First-principles data

At the rVV10 level, InGaSSe (Cm) shows an atomic volume of 26.4 Å3/atom.

According to hybrid DFT (HSE06), cubic CsKS (F-43m) has an atomic volume of 40.3 Å3/atom.

At the DFT (PBEsol) level, monoclinic Sr2CaPd3Si6 (C2/m) shows an atomic volume of 19.7 Å3/atom.

At the DFT (r2SCAN) level, rhombohedral AcOH (R-3m) shows an atomic volume of 17.7 Å3/atom.

At the HISS level, monoclinic LiC2O2 (C2/m) (ε_biax = +2% in the (010) plane) shows an atomic volume of 11.4 Å3/atom.

According to optB86b-vdW, Ra3BaO4 (Cmmm) has an atomic volume of 22.7 Å3/atom.

At the DFT (PBEsol) level, 4H-Ge (ε_biax = +1.2% in the (11-20) plane) shows an atomic volume of 23.3 Å3/atom. Measurements on unstrained Ge (Fd-3m) find a volume of 22.63 Å³/atom (diffraction).

According to DFT (r2SCAN), tetragonal VNb2CN2 (I4/mmm) has an atomic volume of 10.4 Å3/atom.

According to DFT (r2SCAN), cubic Pt2CuAl (Fm-3m) has an atomic volume of 13.8 Å3/atom.

At the DFT (PBEsol) level, orthorhombic Ag3Si (Pmm2) shows an atomic volume of 16.2 Å3/atom.

According to hybrid DFT (HSE06), orthorhombic In3SbSe2 (Immm) (under 0.5 GPa pressure) has an atomic volume of 25.9 Å3/atom.

At the HSE06+D3(BJ) level, As3S3O2 (I4/mmm) shows an atomic volume of 15.3 Å3/atom.